crystal & symmetry & theory & incompressibility [GPa] & expt. \\
\hline
H1 Ni1 O2 & No. 62 & r2SCAN+U & 123 & - \\
N3 Os1 Tc5 & No. 160 & r²SCAN & 376 & - \\
N1 Ta1 Zr1 & No. 129 & r²SCAN & 225 & - \\
SrNi2As4 & I4/mmm & r²SCAN & 82 & - \\
Ca2(O2)F2 & P63/mmc & r2SCAN+rVV10 & 89 & - \\
Zr2CS MAX phase & - & GGA-PBEsol & 182 & bulk modulus 186 GPa (powder, 295 K, synchrotron XRD in a diamond anvil cell to 46 GPa) \\
C2 Cr1 Tc2 & No. 194 & r²SCAN & 356 & - \\
Ca3 Sn1 Te4 & No. 123 & r2SCAN+rVV10 & 43 & - \\
Te1 Zn1 & No. 63 & r2SCAN+rVV10 & 39 & Te1 Zn1 (F-43m): bulk modulus 50.9 GPa \\
Cu1 Ga1 Hg1 S3 Se1 Zn1 & No. 1 & r²SCAN & 72 & - \\
BC2N & R3m & r²SCAN & 408 & BC2N (cubic): bulk modulus 282 GPa \\
ordered Ba0.5Ca0.5Au2 & No. 191 & r²SCAN & 61 & - \\
S1 Zr6 & No. 22 & r²SCAN & 102 & - \\
Mo3 N2 & No. 166 & GGA-PBEsol & 347 & - \\
Ga1 K1 Sb4 & No. 62 & r2SCAN+rVV10 & 26 & - \\
Pb1 Sb1 Te1 & No. 156 & r2SCAN+rVV10 & 35 & - \\
Ga1 Mo2 O6 & No. 7 & r2SCAN+U & 234 & - \\
BiTe2 & C2/m & r2SCAN+rVV10 & 29 & - \\
AlO(OH) & Cmc21 & r²SCAN & 111 & AlO(OH) (phase not stated): bulk modulus 134 GPa \\
Ga3 Ni4 Sc13 & No. 137 & r²SCAN & 76 & - \\
Ag1 Al4 In1 Te8 & No. 5 & r2SCAN+rVV10 & 33 & - \\
Ga1 Sb1 Te1 & No. 166 & r2SCAN+rVV10 & 23 & - \\
Sc2Mo7C9 & P-6m2 & r²SCAN & 310 & - \\
Sc2TeO6 & P42/mnm & r²SCAN & 189 & - \\
B3 Be1 Hf2 & No. 191 & r²SCAN & 219 & - \\
Bi2SeS2 & Pnma & r2SCAN+rVV10 & 36 & - \\
O4 Ti1 V2 & No. 227 & r2SCAN+U & 181 & - \\
δ-GaSe & - & r2SCAN+rVV10 & 32 & GaSe (P-6m2): bulk modulus 35.5 GPa (synchrotron X-ray diffraction in a diamond anvil cell) \\
ordered Cd0.5Zn0.5O & No. 156 & r²SCAN & 120 & - \\
B4 Fe1 & No. 137 & r²SCAN & 317 & B4 Fe1 (orthorhombic Pnnm): bulk modulus 252 GPa (300 K, single crystal X-ray diffraction in diamond anvil cell) \\
Al4 Ga3 I16 Tl1 & No. 1 & r²SCAN & 6 & - \\
Ag1 Au1 Hg1 & No. 156 & r2SCAN+rVV10 & 105 & - \\